{"formula": "Cl6 Ge1 Tl1 Y1", "sg": "P312", "xc": "mBEEF", "mean atomic volume [Å3/atom]": 32.6}
{"formula": "Cu1 O3 Sr2", "sg": "Immm", "case": "(001)-plane biaxial strain: +2.4%", "experimental value": "unstrained Cu1 O3 Sr2 (Immm): volume = 14.54 Å³/atom (diffraction)", "xc": "HSE12", "mean atomic volume [Å3/atom]": 14.9}
{"formula": "delafossite LaCuO2", "case": "(0001)-plane biaxial strain: -2.4%", "experimental value": "unstrained LaCuO2 (R-3m): volume = 18.10 Å³/atom (diffraction)", "xc": "SCAN+rVV10", "mean atomic volume [Å3/atom]": 17.3}
{"formula": "Ge1 Sn1", "sg": "Pmna", "xc": "DFT (PBEsol)", "mean atomic volume [Å3/atom]": 28.5}
{"formula": "MgZnTe2", "sg": "P-4m2", "case": "+1.5% biaxial strain in the (100) plane", "xc": "DFT (r2SCAN)", "mean atomic volume [Å3/atom]": 31.7}
{"formula": "Ba2 S1 Se1 Te2", "sg": "P1", "case": "(001)-plane biaxial strain: +2.4%", "xc": "MS0", "mean atomic volume [Å3/atom]": 38.1}
{"formula": "HfO2", "sg": "P42/nmc", "experimental value": "HfO2 (P21/c): volume = 11.53 Å³/atom (diffraction)", "xc": "revTPSS", "mean atomic volume [Å3/atom]": 11.0}
{"formula": "Al1 Mo6 Sn1", "sg": "Pm-3", "xc": "LAK", "mean atomic volume [Å3/atom]": 16.5}
{"formula": "C1 Ge1 Si5 Sn1", "sg": "Pmm2", "xc": "DFT (PBEsol)", "mean atomic volume [Å3/atom]": 18.9}
{"formula": "Ca1 In1 Rh2 Si1", "sg": "I4mm", "case": "at 5 GPa", "xc": "PET-MAD-S 1.6 (machine-learned potential)", "mean atomic volume [Å3/atom]": 18.3}
{"formula": "PbGeS2Se2", "sg": "C2/m", "xc": "DFT-LDA", "mean atomic volume [Å3/atom]": 20.9}
{"formula": "In1 N1", "sg": "F-43m", "case": "uniaxial strain ε = -1.2% along [111]", "experimental value": "unstrained In1 N1 (P63mc): volume = 15.39 Å³/atom (diffraction)", "xc": "GFN1-xTB (tight binding)", "mean atomic volume [Å3/atom]": 17.3}
{"formula": "Al1 Ti2 W1", "sg": "P4/mmm", "xc": "r2SCAN+rVV10", "mean atomic volume [Å3/atom]": 16.0}
{"formula": "MgSiP2O8", "sg": "C2/m", "xc": "DFT (r2SCAN)", "mean atomic volume [Å3/atom]": 10.0}
{"formula": "wurtzite GeC", "xc": "DFT (r2SCAN)", "mean atomic volume [Å3/atom]": 11.9}
{"formula": "Ag2 La1 Sn2 Sr1", "sg": "P-3m1", "xc": "vdW-DF-cx", "mean atomic volume [Å3/atom]": 26.9}